Calculated properties

Experimentally, NiC2N2S2 (C2/m) has an ordered moment of 1.75 μB (for Ni, 1.5 K, neutron powder diffraction). According to r2SCANh, NiC2N2S2 [C2/m] has a largest on-site spin moment of 1.574 μ_B.
According to PBEsol, Sr2Pd2FeRuGe4 [C222] (remark: doubtful) has a largest on-site spin moment of 0.000 μ_B and a near-EF spin polarization of -2.29 %.
At the SCAN0 level, Rb₄IrO₄ [C2/m] shows a largest on-site spin moment of 1.769 μ_B.
At the PBEsol+SOC level, Mg2MnHgTe4 [P3m1] (remark: not the ground state) shows a largest on-site spin moment of 4.303 μ_B and a largest magnitude of the atomic orbital moment μL of 0.022 μ_B.
According to HSE12s, CaRh₂O₆ [P3̄1m] has a largest on-site spin moment of 0.830 μ_B.
According to HSE06+D3(BJ), WV₂S₂Se₄ [Cm] has a largest on-site spin moment of 1.310 μ_B.
At the r2SCAN+SOC level, SrRuTeO6 [P312] shows a largest on-site spin moment of 1.521 μ_B and a largest magnitude of the atomic orbital moment μL of 0.030 μ_B.
According to r²SCAN, Fr₂MoCuI₆ [Fm3̄m] (under an applied pressure of 0.5 GPa) (remark: not the ground state) has a largest on-site spin moment of 2.588 μ_B.